Simulation summary

compound & space group & case & functional & result & experiment \\
\hline
WC$_2$ & R$\bar{3}$m & - & LDA & E$_f$ 0.94 eV atom⁻¹ & - \\
IrCe$_2$Ge & P2$_1$/m & - & r²SCAN & electronic DOS in a window of about ±0.2 eV centered on the Fermi energy 1.522 states/eV per atom; spin polarization ratio near the Fermi energy 58.95 %; largest atomic spin magnetic moment 0.670 μ_B & - \\
GaZnTi$_6$ & Pm$\bar{3}$ & +4.5% (001) biaxial strain & HSE & calculated band gap 0.00 eV & - \\
Cu$_7$Rh & Fm$\bar{3}$m & - & r²SCAN+rVV10 & electronic DOS in a window of about ±0.2 eV centered on the Fermi energy 0.435 states/eV per atom & - \\
C7H5Br2NO2 & P-1 & - & rVV10 & V/N 12.0 Å3/atom & volume 12.35 Å³/atom (293 K, diffraction) \\
C$_4$H$_4$N$_8$O$_2$ & P2$_1$/c & under 1.5 GPa pressure & rev-vdW-DF2 & calculated minimum direct band gap 2.210 eV & - \\
ScRuZn5 & P4/mmm & +2.4% biaxial strain in the (001) plane & r²SCAN+D3(BJ)-ATM & V/N 16.6 Å3/atom & - \\
tellurobismuthite (Bi$_2$Te$_3$) & - & uniaxial strain ∥ [0001]: +1.6% & HLE17 & effective mass of electrons 0.15 mₑ & unstrained Bi2Te3 (tetradymite, R-3m): electron mass 0.58 m_e (density-of-states) \\